First-principles data

DFT (LDA) predicts that YAl3O6 [R3] has a lattice parameter along the a axis of 4.979 angstrom, a lattice constant c of 13.03 angstrom, a calculated density of 4.733 g/cm³, an average nearest-neighbor distance of 1.888 angstrom, a shortest Y–neighbor distance in the first coordination shell of 2.132 angstrom and a distance from Y to its farthest first-shell neighbor of 2.132 angstrom.

DFT-r2SCAN gives orthorhombic FeMg$_3$O$_8$Si$_2$ [Pmc2$_1$, #26] (+2% biaxial strain in the (001) plane) a lattice parameter along the a axis of 6.137 angstrom, a length of lattice vector b of 4.844 angstrom, a lattice constant c of 10.07 angstrom, a calculated density of 3.473 g/cm³, an average nearest-neighbor distance of 1.764 angstrom and a shortest Mg–neighbor distance in the first coordination shell of 2.038 angstrom.

DFT-PBE predicts that ErNiSn [Pnma] has an atomic volume of 20 Å³/atom. Experiment gives ErNiSn (Pnma) a volume of 19.88 Å³/atom (diffraction).

DFT-PBEsol predicts that a nanosheet of HgS$_2$SeTa has an average nearest-neighbor distance of 2.334 angstrom, a separation of the outermost nuclei along the surface normal of 5.888 angstrom, a lattice parameter along the a axis of 6.205 angstrom, a length of lattice vector b of 6.593 angstrom and a mean distance between the tantalum site and the 3 closest atoms of 2.299 angstrom.

DFT-PBE predicts that GaAlNAs [Pmm2] has a mean density of states in a window of roughly ±0.2 eV centred on E$_F$ of 0.163 states/eV per atom and an average v$_F$ of 4.737 10⁵ m/s.

PET-MAD-S 1.6 (machine-learned potential) predicts that rhombohedral AsGaInN [R3m, #160] has a K$_0$ of 78 GPa.

DFT-r2SCAN gives Ti2Sn2S5Se3 [Pm] (on the lattice of Zr2Sn2S5Se3) a mean density of states in a window of roughly ±0.4 eV centred on E$_F$ of 0.216 states/eV per atom.

DFT-PBE predicts that tetragonal Ba$_2$NbO$_6$Zr [P4/mmm, #123] (+2% uniaxial strain along [100]) has a calculated band gap of 0.0 eV.

PET-MAD-S 1.6 (machine-learned potential) gives β-NaS [P6$_3$/mmc, #194] (+1.5% biaxial strain in the (11-20) plane) an atomic volume of 22 Å³/atom. As measured, unstrained NaS (R-3m) has a volume of 26.23 Å³/atom (diffraction).

DFT-PBE gives Sn3SiO8 [Immm] an atomic volume of 12 Å³/atom.

r2SCAN0 gives tetragonal ordered InP$_{0.2}$As$_{0.8}$ [I-4, #82] a calculated smallest direct gap of 1.437 eV.

EAM (force field) predicts that rhombohedral Al$_2$CuNi [R3m, #160] (remark: doubtful: it relaxed to a cell whose proportions differ from the given one's by over 8%) has a Voigt–Reuss–Hill shear modulus of 29.86 GPa, an E$_{Hill}$ of 79.77 GPa, an elastic constant C$_{11}$ of 120.4 GPa, an elastic constant C$_{12}$ of 57.92 GPa, an elastic constant C$_{13}$ of 56.14 GPa and an elastic constant C$_{33}$ of 150.0 GPa.

revPBE gives Cd3B2Pb3C2 [P-6m2] (at 4 GPa) a mean density of states in a window of roughly ±0.2 eV centred on E$_F$ of 0.373 states/eV per atom.

HSE06@PBE predicts that Li6AsPO8 [P23] has a calculated band gap of 6.4 eV.

HSE06@PBE gives orthorhombic ordered Si$_{0.5}$Ge$_{0.5}$ [Pmma, #51] (+0.5% biaxial strain in the (001) plane) a calculated smallest direct gap of 1.155 eV.

GLLB-SC predicts that monoclinic ordered In$_{0.75}$Al$_{0.25}$P [Cm, #8] (-0.8% uniaxial strain along [001]) has a calculated smallest direct gap of 2.163 eV. Experiment gives In0.75Al0.25P (alloy, P63mc) a band gap of 2.05 eV (nanostructure, 300 K, cathodoluminescence).